With r²SCAN, we obtain for Al3PAs2 [Imm2] (-3% biaxial strain in the (001) plane) a unit cell dimension a of 3.848 Å, a cell length b of 11.54 Å, a cell length c of 5.761 Å, a density of 3.399 g/cm³, a mean distance to the closest neighbouring atom of 2.377 Å and a minimum distance from P to its nearest neighbors of 2.350 Å.
Calculations on thallium(I) hexafluoroarsenate (TlAsF6) [R-3, no. 148] with r²SCAN yield a unit cell dimension a of 7.473 Å, a cell length c of 7.526 Å and a density of 5.383 g/cm³. In experiments on TlAsF6 (R-3), a = 7.508, c = 7.674 Å (single crystal, 200 K, single-crystal X-ray diffraction).
With HSE, we obtain for Al2B2P3As [P3m1] a unit cell dimension a of 3.533 Å, a cell length c of 12.09 Å, a density of 3.092 g/cm³ and a mean distance to the closest neighbouring atom of 2.123 Å.
Calculations on chalcopyrite copper aluminium disulphide (pressurized to 8 GPa) with GGA-PBEsol yield a unit cell dimension a of 5.122 Å, a cell length c of 10.23 Å, a density of 3.826 g/cm³, a mean distance to the closest neighbouring atom of 2.217 Å, a minimum distance from Al to its nearest neighbors of 2.218 Å and a longest Al–X distance (X = first-shell neighbor) of 2.218 Å. As measured, CuAlS2 (chalcopyrite, I-42d) at ambient pressure has a = 5.32, c = 10.43 Å (298 K) and a density of 3.47 g/cm³.
Calculations on ordered W0.5Mo0.5Pt2 [P4/mmm, no. 123] (+0.8% strain applied along the [001] axis) with r²SCAN yield a unit cell dimension a of 2.752 Å, a cell length c of 12.13 Å, a density of 19.17 g/cm³, a mean distance to the closest neighbouring atom of 2.742 Å, a minimum distance from W to its nearest neighbors of 2.742 Å and a longest W–X distance (X = first-shell neighbor) of 2.752 Å.
With r²SCAN, we obtain for ordered In0.8Al0.2N [Imm2, no. 44] (+1.2% strain applied along the [010] axis) a unit cell dimension a of 3.432 Å, a cell length b of 17.51 Å, a cell length c of 4.818 Å, a density of 6.380 g/cm³, a mean distance to the closest neighbouring atom of 2.056 Å and a minimum distance from Al to its nearest neighbors of 1.899 Å.
Calculations on Sc3Cu2Zn [P4/mmm, no. 123] (+0.5% strain applied along the [110] axis) with r²SCAN yield a unit cell dimension a of 3.259 Å, a cell length c of 9.885 Å, a density of 5.178 g/cm³, a mean distance to the closest neighbouring atom of 2.808 Å, a minimum distance from Cu to its nearest neighbors of 2.787 Å and a longest Cu–X distance (X = first-shell neighbor) of 2.834 Å.
Calculations on Y4N3 [Pm-3m] with r²SCAN yield a unit cell dimension a of 4.900 Å, a density of 5.614 g/cm³ and a mean distance to the closest neighbouring atom of 2.450 Å.
With r²SCAN, we obtain for CaRhCoP2 [I-4m2, no. 119] a unit cell dimension a of 3.963 Å, a cell length c of 9.544 Å, a density of 5.845 g/cm³ and a mean distance to the closest neighbouring atom of 2.462 Å.
Calculations on NiCuIn4 [P4/mmm, no. 123] (pressurized to 6 GPa) with r²SCAN yield a unit cell dimension a of 4.300 Å, a cell length c of 6.120 Å, a density of 8.532 g/cm³, a mean distance to the closest neighbouring atom of 2.626 Å, a minimum distance from Cu to its nearest neighbors of 2.659 Å and a longest Cu–X distance (X = first-shell neighbor) of 2.659 Å.
Calculations on MgHg2Zn3S6 [P3m1, no. 156] (pressurized to 1 GPa) with HSE yield a unit cell dimension a of 3.951 Å, a cell length c of 19.54 Å, a density of 5.118 g/cm³, a mean distance to the closest neighbouring atom of 2.389 Å, a minimum distance from S to its nearest neighbors of 2.334 Å and a longest S–X distance (X = first-shell neighbor) of 2.520 Å.
Calculations on LaAlSi2 [P-3m1, no. 164] with r²SCAN yield a unit cell dimension a of 4.171 Å, a cell length c of 11.54 Å, a density of 4.242 g/cm³ and a mean distance to the closest neighbouring atom of 2.644 Å. As measured, LaAlSi2 (P-3m1) has a = 4.196, c = 11.437 Å (diffraction).
Calculations on Nb2AuC [R-3m, no. 166] (under biaxial strain of +1% in the (10-10) plane) with r²SCAN yield a unit cell dimension a of 3.153 Å, a cell length c of 21.00 Å, a density of 10.78 g/cm³, a mean distance to the closest neighbouring atom of 2.364 Å, a minimum distance from Nb to its nearest neighbors of 2.169 Å and a longest Nb–X distance (X = first-shell neighbor) of 2.186 Å.
Calculations on In2Ga5Sb7 [R3m, no. 160] with r²SCAN yield a unit cell dimension a of 4.424 Å, a cell length c of 75.96 Å, a density of 5.535 g/cm³ and a mean distance to the closest neighbouring atom of 2.685 Å.
Calculations on Cu5Ge [R32] (+2.4% biaxial strain in the (0001) plane) with r²SCAN yield a unit cell dimension a of 4.562 Å, a cell length c of 12.34 Å, a density of 8.742 g/cm³, a mean distance to the closest neighbouring atom of 2.551 Å, a minimum distance from Ge to its nearest neighbors of 2.558 Å and a longest Ge–X distance (X = first-shell neighbor) of 2.634 Å.
Calculations on ordered GaP0.25As0.25Sb0.5 [R3m, no. 160] (pressurized to 6 GPa) with r²SCAN yield a unit cell dimension a of 4.026 Å, a cell length c of 39.64 Å, a density of 5.626 g/cm³, a mean distance to the closest neighbouring atom of 2.411 Å, a minimum distance from Sb to its nearest neighbors of 2.520 Å and a longest Sb–X distance (X = first-shell neighbor) of 2.582 Å.
With GGA-PBEsol, we obtain for NbPt2 [Immm, no. 71] a unit cell dimension a of 2.790 Å, a cell length b of 3.952 Å, a cell length c of 8.456 Å, a density of 17.20 g/cm³, a mean distance to the closest neighbouring atom of 2.785 Å and a mean interatomic distance between platinum and its 12 nearest neighbouring atoms of 2.803 Å. When it is measured, a = 2.801, b = 3.951, c = 8.459 Å (diffraction, on the paper's own axes).
Calculations on Mg4Te3O [P-43m] with HSE yield a unit cell dimension a of 5.941 Å, a density of 3.927 g/cm³ and a mean distance to the closest neighbouring atom of 2.339 Å.
With GGA-PBEsol, we obtain for Ir2NiGa [P4/mmm, no. 123] a unit cell dimension a of 4.182 Å, a cell length c of 2.956 Å, a density of 16.47 g/cm³ and a mean distance to the closest neighbouring atom of 2.561 Å.
Calculations on Hf2PbC [P63/mmc] (-1.5% biaxial strain in the (0001) plane) with r²SCAN yield a unit cell dimension a of 3.320 Å, a cell length c of 14.74 Å, a density of 13.60 g/cm³, a mean distance to the closest neighbouring atom of 2.483 Å, a minimum distance from C to its nearest neighbors of 2.268 Å and a longest C–X distance (X = first-shell neighbor) of 2.268 Å. In experiments on unstrained Hf2PbC (P63/mmc), a = 3.358 Å (powder).
With r2SCAN+rVV10, we obtain for ordered Sn0.25Ge0.75O [P1, no. 1] (under biaxial strain of +0.75% in the (001) plane) a unit cell dimension a of 4.845 Å, a cell length b of 5.153 Å, a cell length c of 5.324 Å, a density of 5.012 g/cm³, a mean distance to the closest neighbouring atom of 1.938 Å and a minimum distance from Ge to its nearest neighbors of 1.895 Å.
With r²SCAN, we obtain for ordered Sc0.25Ga0.25Al0.5N [P4mm, no. 99] (pressurized to 2 GPa) a unit cell dimension a of 2.999 Å, a cell length c of 8.343 Å, a density of 4.971 g/cm³, a mean distance to the closest neighbouring atom of 2.002 Å, a minimum distance from Al to its nearest neighbors of 1.936 Å and a longest Al–X distance (X = first-shell neighbor) of 2.121 Å.
With r²SCAN, we obtain for ScTiP [P4/nmm, no. 129] a unit cell dimension a of 3.752 Å, a cell length c of 7.080 Å, a density of 4.124 g/cm³ and a mean distance to the closest neighbouring atom of 2.656 Å.
Calculations on Cr3MnGa2 [P4mm, no. 99] with r²SCAN yield a unit cell dimension a of 2.912 Å, a cell length c of 8.507 Å, a density of 8.063 g/cm³ and a mean distance to the closest neighbouring atom of 2.431 Å.
Calculations on Co2In3 [P-3m1, no. 164] with r²SCAN yield a unit cell dimension a of 4.402 Å, a cell length c of 5.315 Å, a density of 8.606 g/cm³ and a mean distance to the closest neighbouring atom of 2.630 Å.
Calculations on AgGaSe2 [P3m1] with HSE yield a unit cell dimension a of 3.771 Å, a cell length c of 7.143 Å, a density of 6.334 g/cm³, a mean distance to the closest neighbouring atom of 2.579 Å and a mean interatomic distance between gallium and its 6 nearest neighbouring atoms of 2.607 Å. In the lab, AgGaSe2 (chalcopyrite, I-42d) shows a density of 5.84 g/cm³ (X-ray).
Calculations on AgHg2InSe4 [I-42m] (-2% biaxial strain in the (001) plane) with r²SCAN yield a unit cell dimension a of 6.045 Å, a cell length c of 12.49 Å, a density of 6.842 g/cm³, a mean distance to the closest neighbouring atom of 2.627 Å, a minimum distance from Ag to its nearest neighbors of 2.632 Å and a longest Ag–X distance (X = first-shell neighbor) of 2.632 Å.
With r²SCAN, we obtain for Mg2Si2P3As [C2] a unit cell dimension a of 11.76 Å, a cell length b of 5.743 Å, a cell length c of 5.781 Å, a density of 2.646 g/cm³, a mean distance to the closest neighbouring atom of 2.334 Å and a cell angle beta (conventional cell) of 118.8 deg.
With r²SCAN, we obtain for ordered In0.6Al0.4P0.6Sb0.4 [R3m, no. 160] a unit cell dimension a of 4.239 Å, a cell length c of 52.25 Å, a density of 4.502 g/cm³, a mean distance to the closest neighbouring atom of 2.539 Å, a minimum distance from Sb to its nearest neighbors of 2.628 Å and a longest Sb–X distance (X = first-shell neighbor) of 2.814 Å.
Calculations on wurtzite-derived Mg2SbN3 [Cmc21] with r²SCAN yield a unit cell dimension a of 10.25 Å, a cell length b of 5.894 Å, a cell length c of 5.357 Å, a density of 4.357 g/cm³, a mean distance to the closest neighbouring atom of 2.008 Å and a minimum distance from N to its nearest neighbors of 1.956 Å.
With r2SCAN+rVV10, we obtain for WF3 [C2/m] a unit cell dimension a of 4.537 Å, a cell length b of 7.856 Å, a cell length c of 5.416 Å, a density of 8.636 g/cm³, a mean distance to the closest neighbouring atom of 2.053 Å and a cell angle beta (conventional cell) of 106.3 deg.
Calculations on Si2STe3 [Cm] with r2SCAN+D3(BJ) yield a unit cell dimension a of 11.76 Å, a cell length b of 6.163 Å, a cell length c of 6.440 Å, a density of 3.946 g/cm³, a mean distance to the closest neighbouring atom of 2.334 Å and a cell angle beta (conventional cell) of 121.9 deg.